DFT results

monoclinic MnLi₂O₃ by r²SCAN → volume 8.2 Å³/atom [experiment: volume = 8.24 Å³/atom (diffraction)]
BeZn₃Te₄ (space group No. 121) by HSE → calculated least direct gap 2.73 eV, calculated band gap with spin-orbit coupling 2.42 eV
Ni₂Ge₃O₈ (space group No. 12), (001) facet by r²SCAN → surface energy 0.55 J/m2
Sc6Te2Se (space group C2/m), (001) surface by r²SCAN+rVV10 → surface energy 1.04 J/m2